| compound | symmetry | theory | result | experimental value |
|---|---|---|---|---|
| alpha-cristobalite-like carbon dioxide | P4$_1$2$_1$2 | PBE | mass density 3.124 g/cm³; average nearest-neighbor distance ⟨d$_{NN}$⟩ 1.376 Å; a-axis lattice constant 4.072 Å; lattice parameter c 5.645 Å; mean C-site bond distance (CN = 4) 1.403 Å | CO2 (solid, Pa-3): density = 1.557 g/cm³ (198 K) |
| potassium bismuth titanium oxide (KBiTiO$_4$) | P4/nmm | PBEsol | mass density 6.187 g/cm³; average nearest-neighbor distance ⟨d$_{NN}$⟩ 2.095 Å; a-axis lattice constant 3.811 Å; lattice parameter c 13.31 Å; mean Bi-site bond distance (CN = 9) 2.578 Å | - |
| cubic perovskite KNiF3 | Pm-3m | PBE | mass density 3.852 g/cm³; average nearest-neighbor distance ⟨d$_{NN}$⟩ 2.196 Å; a-axis lattice constant 4.056 Å; mean Ni-site bond distance (CN = 6) 2.028 Å | density = 3.986 g/cm³ (cubic perovskite, 298 K, X-ray density), a = 4.013 Å (perovskite, cubic or pseudocubic cell) |
| gamma-lithium tetrathiophosphate | - | PBEsol | mass density 1.938 g/cm³; average nearest-neighbor distance ⟨d$_{NN}$⟩ 2.175 Å; a-axis lattice constant 7.684 Å; unit-cell edge length b 6.542 Å; lattice parameter c 6.137 Å; mean Li-site bond distance (CN = 4) 2.428 Å | a = 7.756, b = 6.563, c = 6.136 Å (298 K, time-of-flight neutron powder diffraction, on the paper's own axes) |
| CsCl-type CuY | - | PBE | mass density 5.999 g/cm³; average nearest-neighbor distance ⟨d$_{NN}$⟩ 3.015 Å; a-axis lattice constant 3.482 Å; mean Y-site bond distance (CN = 8) 3.015 Å | a = 3.477 Å (300 K) |
| ditantalum pentoxide | Pbam | LDA | mass density 6.298 g/cm³; average nearest-neighbor distance ⟨d$_{NN}$⟩ 1.850 Å; a-axis lattice constant 5.631 Å; unit-cell edge length b 11.74 Å; lattice parameter c 3.526 Å; minimum pair distance r$_{min}$ around Ta sites 1.808 Å | Ta2O5 (phase not stated): density = 8.2 g/cm³ (given as specific gravity) |
| Tl$_3$NSe$_3$ | R3m | r2SCAN | mass density 7.695 g/cm³; average nearest-neighbor distance ⟨d$_{NN}$⟩ 2.462 Å; a-axis lattice constant 9.731 Å; lattice parameter c 6.821 Å; mean N-site bond distance (CN = 3) 1.934 Å | - |
| ordered Ba$_{0.5}$Ca$_{0.5}$SnO$_3$ | Imm2 | PBEsol | mass density 6.316 g/cm³; average nearest-neighbor distance ⟨d$_{NN}$⟩ 2.153 Å; a-axis lattice constant 5.784 Å; unit-cell edge length b 8.074 Å; lattice parameter c 5.752 Å; mean Sn-site bond distance (CN = 6) 2.076 Å | - |
| Mg14AlSb | P-6m2 | PBE | mass density 2.258 g/cm³; average nearest-neighbor distance ⟨d$_{NN}$⟩ 3.108 Å; a-axis lattice constant 6.397 Å; lattice parameter c 10.14 Å; mean Sb-site bond distance (CN = 12) 3.198 Å | - |
| Cr-Fe-Co-Ag compound CrFeCoAg | F$\bar{4}$3m | PBEsol | mass density 8.649 g/cm³; average nearest-neighbor distance ⟨d$_{NN}$⟩ 2.578 Å; a-axis lattice constant 5.953 Å; mean Ag-site bond distance (CN = 8) 2.578 Å | - |
| NbSe$_2$F | P2$_1$2$_1$2$_1$ | PBEsol | mass density 4.688 g/cm³; average nearest-neighbor distance ⟨d$_{NN}$⟩ 2.134 Å; a-axis lattice constant 5.500 Å; unit-cell edge length b 6.751 Å; lattice parameter c 10.30 Å; minimum pair distance r$_{min}$ around Nb sites 1.872 Å | - |
| MgAg2SiTe4 | I-4 | PBEsol | mass density 5.322 g/cm³; average nearest-neighbor distance ⟨d$_{NN}$⟩ 2.623 Å; a-axis lattice constant 6.281 Å; lattice parameter c 12.31 Å; mean radius of the first coordination shell around the tellurium site 2.541 Å | - |